Calculated properties

rhombohedral SrZnO2 (R-3m), at 6 gigapascals / r2SCAN+D3(BJ) / volume: 17.0 Å³ per atom; vs lab value: SrZnO2 (Pnma) at ambient pressure: volume = 13.90 Å³/atom (diffraction)